Calculated properties

With rev-vdW-DF2, we obtain for h-BN (P63/mmc) (started as P63/mmc) a unit cell dimension a of 2.510 Å, a lattice constant c of 6.547 Å, a calculated density of 2.307 g/cc, a mean distance to the closest neighbouring atom of 1.449 Å and a minimum distance from B to any other atom of 1.449 Å. In the lab, it shows a = 2.504, c = 6.66 Å and a density of 2.279 g/cm³ (hexagonal, h-BN, X-ray density).
Calculations on tetragonal Ba₂MnCoO₆ (P4/mmm, tetragonal) with GGA-PBE yield a unit cell dimension a of 3.901 Å, a lattice constant c of 8.167 Å, a calculated density of 6.474 g/cc and a mean distance to the closest neighbouring atom of 2.104 Å.
With GGA-PBE, we obtain for tetragonal bismuth oxyselenide (I4/mmm, tetragonal) a unit cell dimension a of 3.925 Å, a lattice constant c of 12.39 Å, a calculated density of 9.203 g/cc, a mean distance to the closest neighbouring atom of 2.537 Å, a smallest first-neighbour distance of selenium of 3.320 Å and a distance from Se to its farthest first-shell neighbor of 3.925 Å. As measured, Bi2O2Se (I4/mmm) has a = 3.88, c = 12.16 Å (tetragonal layered).
With GGA-PBEsol, we obtain for CdZnF4 (Cmmm) (at 12 GPa) a unit cell dimension a of 6.700 Å, a unit-cell edge length b of 6.712 Å, a lattice constant c of 3.242 Å, a calculated density of 5.781 g/cc, a mean distance to the closest neighbouring atom of 1.991 Å and a smallest first-neighbour distance of fluorine of 1.917 Å.
With GGA-PBE, we obtain for rhombohedral InGaO₃ (R32, rhombohedral) (-0.75% (0001) biaxial strain) a unit cell dimension a of 5.305 Å, a lattice constant c of 14.22 Å, a calculated density of 6.687 g/cc, a mean distance to the closest neighbouring atom of 2.051 Å, a smallest first-neighbour distance of oxygen of 1.999 Å and a distance from O to its farthest first-shell neighbor of 2.107 Å.
With GGA-PBE, we obtain for RbCa4AsO3 (P-6m2) (+1.6% uniaxial strain along [0001]) a unit cell dimension a of 7.418 Å, a lattice constant c of 4.791 Å, a calculated density of 2.681 g/cc, a mean distance to the closest neighbouring atom of 2.402 Å, a smallest first-neighbour distance of oxygen of 2.187 Å and a distance from O to its farthest first-shell neighbor of 2.239 Å.
Calculations on rhombohedral MgZn₃S₃Se (R3m, rhombohedral) with GGA-PBE yield a unit cell dimension a of 3.946 Å, a lattice constant c of 38.69 Å, a calculated density of 3.778 g/cc and a mean distance to the closest neighbouring atom of 2.387 Å.
Calculations on hexagonal ZrMoN₂ (P-6m2, hexagonal) (+3% (0001) biaxial strain) with GGA-PBEsol yield a unit cell dimension a of 3.026 Å, a lattice constant c of 5.729 Å, a calculated density of 7.867 g/cc, a mean distance to the closest neighbouring atom of 2.220 Å, a smallest first-neighbour distance of zirconium of 2.344 Å and a distance from Zr to its farthest first-shell neighbor of 2.344 Å.
With GGA-PBEsol, we obtain for cubic gold(I) sulfide (Pn-3m, cubic) (external pressure of 6 GPa) a unit cell dimension a of 5.163 Å, a calculated density of 10.28 g/cc, a mean distance to the closest neighbouring atom of 2.236 Å, a smallest first-neighbour distance of gold of 2.236 Å, a distance from Au to its farthest first-shell neighbor of 2.236 Å and a relative change in volume ΔV/V_0 of -6.200 %. Experiment gives Au2S (Pn-3m) at ambient pressure a = 5.021 Å (diffraction). Experiment gives Au2S (cubic, Pn-3m) at ambient pressure a density of 11 g/cm³ (298 K).
With GGA-PBEsol, we obtain for tetragonal Au₂ZnGeS₄ (I-42m, tetragonal) (external pressure of 4.5 GPa) a unit cell dimension a of 5.248 Å, a calculated density of 6.902 g/cc, a mean distance to the closest neighbouring atom of 2.297 Å, a smallest first-neighbour distance of sulfur of 2.242 Å, a distance from S to its farthest first-shell neighbor of 2.434 Å and a relative change in volume ΔV/V_0 of -5.038 %.
With PBE+U, we obtain for GdLaB12 (P4/mmm) a unit cell dimension a of 4.134 Å and a lattice constant c of 8.259 Å.
With GGA-PBE, we obtain for trigonal Cd₅HgS₂Se₄ (P3m1, trigonal) a unit cell dimension a of 4.333 Å, a lattice constant c of 21.22 Å, a calculated density of 5.500 g/cc, a mean distance to the closest neighbouring atom of 2.630 Å, a smallest first-neighbour distance of mercury of 2.627 Å and a distance from Hg to its farthest first-shell neighbor of 2.715 Å.
With GGA-PBEsol, we obtain for monoclinic PtPd₂NiSi₄ (Pm, monoclinic) (external pressure of 1.5 GPa) a unit cell dimension a of 5.441 Å, a unit-cell edge length b of 3.462 Å, a lattice constant c of 5.890 Å, a calculated density of 8.666 g/cc, a mean distance to the closest neighbouring atom of 2.368 Å and a smallest first-neighbour distance of palladium of 2.399 Å.
Calculations on monoclinic Pt₄S₃Se₃Te₂ (Pm, monoclinic) (ε_[010] = +0.8%, uniaxial) with GGA-PBEsol yield a unit cell dimension a of 5.034 Å, a unit-cell edge length b of 3.779 Å, a lattice constant c of 12.94 Å, a calculated density of 9.232 g/cc, a mean distance to the closest neighbouring atom of 2.469 Å and a smallest first-neighbour distance of platinum of 2.386 Å.
Calculations on monoclinic PbCd₃S₂Se₂ (Cm, monoclinic) (+1% (100) biaxial strain) with GGA-PBEsol yield a unit cell dimension a of 15.70 Å, a unit-cell edge length b of 4.295 Å, a lattice constant c of 7.529 Å, a calculated density of 5.536 g/cc, a mean distance to the closest neighbouring atom of 2.614 Å and a smallest first-neighbour distance of selenium of 2.628 Å.
Calculations on tetragonal SrCaPBr (P4/mmm, tetragonal) with GGA-PBEsol yield a unit cell dimension a of 4.336 Å, a lattice constant c of 5.854 Å, a calculated density of 3.600 g/cc and a mean distance to the closest neighbouring atom of 2.927 Å.
With GGA-PBEsol, we obtain for In3Al3Sb3PAs2 (Cm) a unit cell dimension a of 15.99 Å, a unit-cell edge length b of 4.259 Å, a lattice constant c of 10.21 Å, a calculated density of 4.827 g/cc, a mean distance to the closest neighbouring atom of 2.565 Å and a lattice parameter β (conventional cell) of 106.0 °.
With GGA-PBE, we obtain for monoclinic zinc metagermanate (C2/c, monoclinic) (ε_[001] = +3.6%, uniaxial) a unit cell dimension a of 10.69 Å, a unit-cell edge length b of 9.808 Å, a lattice constant c of 5.691 Å, a calculated density of 4.585 g/cc, a mean distance to the closest neighbouring atom of 1.821 Å and a smallest first-neighbour distance of oxygen of 1.779 Å.
With GGA-PBEsol, we obtain for Ti3Al3C5 (P63/mmc) (at 5 GPa) a unit cell dimension a of 3.182 Å, a lattice constant c of 25.79 Å, a calculated density of 4.179 g/cc, a mean distance to the closest neighbouring atom of 2.032 Å and a ⟨d_NN⟩ (Ti site, 6-fold coordination) of 2.217 Å.
With LDA, we obtain for rhombohedral Sn₄S₇Se (R3m, rhombohedral) a unit cell dimension a of 7.321 Å, a lattice constant c of 17.73 Å, a calculated density of 4.711 g/cc, a mean distance to the closest neighbouring atom of 2.568 Å, a smallest first-neighbour distance of sulfur of 2.556 Å and a distance from S to its farthest first-shell neighbor of 2.566 Å.
With r²SCAN, we obtain for ZnCdGeSiO6 (R3) a unit cell dimension a of 4.953 Å, a lattice constant c of 14.42 Å, a calculated density of 6.091 g/cc and a mean distance to the closest neighbouring atom of 1.866 Å.
With r²SCAN, we obtain for face-centered cubic iridium (external pressure of 5 GPa) a unit cell dimension a of 3.837 Å, a calculated density of 22.60 g/cc, a mean distance to the closest neighbouring atom of 2.713 Å, a smallest first-neighbour distance of iridium of 2.713 Å, a distance from Ir to its farthest first-shell neighbor of 2.713 Å and a relative change in volume ΔV/V_0 of -1.273 %. In the lab, Ir (fcc, Fm-3m) at ambient pressure shows a = 3.831 Å (293 K) and a density of 22420 kg/m³, or 22.42 g/cm³ (290 K).
Calculations on CdZnSeTe (R3m) (+1.5% uniaxial strain along [1-100]) with GGA-PBEsol yield a unit cell dimension a of 4.342 Å, a lattice constant c of 20.95 Å, a calculated density of 5.657 g/cc, a mean distance to the closest neighbouring atom of 2.539 Å, a smallest first-neighbour distance of cadmium of 2.645 Å and a distance from Cd to its farthest first-shell neighbor of 2.804 Å.
Calculations on hexagonal TaTiN₂ (P-6, hexagonal) (-1.5% (0001) biaxial strain) with GGA-PBEsol yield a unit cell dimension a of 5.035 Å, a lattice constant c of 5.711 Å, a calculated density of 10.20 g/cc, a mean distance to the closest neighbouring atom of 2.039 Å, a smallest first-neighbour distance of titanium of 2.088 Å and a distance from Ti to its farthest first-shell neighbor of 2.105 Å.
Calculations on a 2D sheet of Ga₄Se₃S with GGA-PBEsol yield a unit cell dimension a of 7.419 Å, a unit-cell edge length b of 12.85 Å, a mean distance to the closest neighbouring atom of 2.407 Å, a thickness t measured between outermost atomic centres of 4.864 Å, a smallest first-neighbour distance of sulfur of 2.362 Å and a distance from S to its farthest first-shell neighbor of 2.362 Å.
Calculations on Ga3Al3NAs5 (Pmm2) (+0.8% biaxial strain in the (001) plane) with GGA-PBE yield a unit cell dimension a of 3.964 Å, a unit-cell edge length b of 3.964 Å, a lattice constant c of 16.40 Å, a calculated density of 4.373 g/cc, a mean distance to the closest neighbouring atom of 2.389 Å and a smallest first-neighbour distance of gallium of 2.182 Å.
With PBE+U, we obtain for Sr2MnGa2O6 (Cmce) a unit cell dimension a of 6.458 Å, a unit-cell edge length b of 11.30 Å and a lattice constant c of 9.745 Å.
Calculations on trigonal SrAl₂Si₂ (P-3m1, trigonal) (ε_[0001] = -1%, uniaxial) with GGA-PBEsol yield a unit cell dimension a of 4.185 Å, a lattice constant c of 7.255 Å, a calculated density of 2.984 g/cc, a mean distance to the closest neighbouring atom of 2.642 Å, a smallest first-neighbour distance of aluminum of 2.522 Å and a distance from Al to its farthest first-shell neighbor of 2.574 Å. In experiments on unstrained SrAl2Si2 (P-3m1), a = 4.183, c = 7.41 Å (single crystal, 90 K, single-crystal diffraction).
With GGA-PBEsol, we obtain for rhombohedral InScO₃ (R32, rhombohedral) a unit cell dimension a of 5.408 Å, a lattice constant c of 14.47 Å, a calculated density of 5.649 g/cc, a mean distance to the closest neighbouring atom of 2.096 Å, a smallest first-neighbour distance of indium of 2.123 Å and a distance from In to its farthest first-shell neighbor of 2.269 Å.
Calculations on orthorhombic InGaSe₂ (I222, orthorhombic) (+0.75% (001) biaxial strain) with r²SCAN yield a unit cell dimension a of 6.608 Å, a unit-cell edge length b of 8.001 Å, a lattice constant c of 7.975 Å, a calculated density of 5.395 g/cc, a mean distance to the closest neighbouring atom of 2.679 Å and a smallest first-neighbour distance of gallium of 2.441 Å.
Calculations on orthorhombic FePd₃Pb₂Sb₂ (Cmc2₁, orthorhombic) with GGA-PBE yield a unit cell dimension a of 8.242 Å, a unit-cell edge length b of 7.044 Å and a lattice constant c of 11.62 Å.
Calculations on Ga4AsSb3 (Amm2) (+1% uniaxial strain along [010]) with GGA-PBE yield a unit cell dimension a of 4.318 Å, a unit-cell edge length b of 8.722 Å, a lattice constant c of 12.14 Å, a calculated density of 5.224 g/cc, a mean distance to the closest neighbouring atom of 2.603 Å and a smallest first-neighbour distance of arsenic of 2.548 Å.